With DFT (PBEsol), we obtain for Be2Si2P3As (Pm) (P1 order with 50% unlike pairs) a cell volume per atom of 17 Å3/atom.

With DFT-LDA, we obtain for HfSSe (P6_3mc) (+0.75% uniaxial strain along [1-100]) a cell volume per atom of 22 Å3/atom.

With HSE06 hybrid DFT, we obtain for NiCo2Fe (I-4m2) (+1.6% biaxial strain in the (001) plane) a magnetic moment of 1.9 μB per atom.

With mBEEF, we obtain for PbZnCu2S4 (I-42m) (remark: doubtful: it includes the strain energy of another functional's geometry) a ΔE_f of -0.4 eV/atom.

Calculations on Na3CrH6 (C2/m) (-1.5% biaxial strain in the (001) plane, other dimensions held) with HSE06+BSE yield an E_B of the lowest-lying direct exciton of 2.681 eV, a lowest optically allowed excitonic transition energy of 3.825 eV and a lowest photon energy hν with α ≥ 10 μm⁻¹ of 3.695 eV.

With r2SCAN meta-GGA, we obtain for magnesium phosphide (C2/m) a m_e* of 0.44 m_0.

Calculations on CdPbTe2 (R3m) with r2SCAN meta-GGA yield an orientationally averaged effective hole mass (harmonic average) of 0.492 m_0.

Calculations on Mn4GeC2As (P-6m2) with HSE06 hybrid DFT yield a magnetic moment of 1.8 μB per atom.

With v2-sregTM, we obtain for Ga3Mn2 (P-3m1) (-2.4% biaxial strain in the (0001) plane) a magnetic moment of 0.7 μB per atom.

With r²SCAN+D3(BJ), we obtain for C8H12S4 (P-1) (at 1.5 GPa) an orientationally averaged effective hole mass (harmonic average) of 2.119 m_0.

Calculations on RhLuNaSb (P-43m) with mBEEF (remark: doubtful: it includes the strain energy of another functional's geometry) yield a relative energy vs. F-43m ordering of 157.6 meV atom⁻¹.

Calculations on Fe3Zn2Ge (R-3m) (spins up-up-down) with DFT (PBEsol) yield a ⟨d_NN⟩ of 2.473 angstrom.

With PET-MAD-S 1.6 (machine-learned potential), we obtain for Tl4Rh6NbTi (Cmmm) a bulk modulus of 135 GPa.

Calculations on YCrNi4 (F-43m) with PET-OMat-S (machine-learned potential) yield a bulk modulus of 138 GPa.

Calculations on NbZrC (P-3m1) with SevenNet-l3i5 (machine-learned potential) yield a cell volume per atom of 16 Å3/atom.

With MACE-MPA-0 (machine-learned potential), we obtain for YAgCuCd (F-43m) a cell volume per atom of 20 Å3/atom.

With PET-OMat-S (machine-learned potential), we obtain for LaY2Co2B2N3 (I4/mmm) a cell volume per atom of 13 Å3/atom.

In experiments on Li2TiF6 (P42/mnm), the volume is 10.64 Å³/atom (diffraction). With r2SCAN meta-GGA, we obtain for trirutile lithium hexafluorotitanate a cell volume per atom of 10 Å3/atom.

With optB88-vdW, we obtain for TaVTi2Se8 (P-1) (on the lattice of TaVSn2Se8) a magnetic moment of 0.2 μB per atom.

Calculations on GaRhLi2 (F-43m) (+2.4% biaxial strain in the (001) plane) with MACE-MPA-0 (machine-learned potential) yield a lowest ω_opt(Γ) (< 0 if imaginary) of 156.9 cm^-1.

Calculations on CuAuAs2O2Se2 (P-4m2) with TM yield a computed E_gap of 0.0 eV.

With DFT (PBEsol), we obtain for GaTi2Si (P6_3/mmc) a ΔE_f of -0.3 eV/atom.

With r²SCAN+D3(BJ), we obtain for InAl6P7 (R3m) (-2% uniaxial strain along [11-20]) a computed E_gap of 1.1 eV.

Calculations on Zr4Ba4O11 (Amm2) with DFT (PBEsol) yield a density of electronic states g(E) within roughly 0.4 eV on either side of the Fermi level of 0.155 states/eV per atom.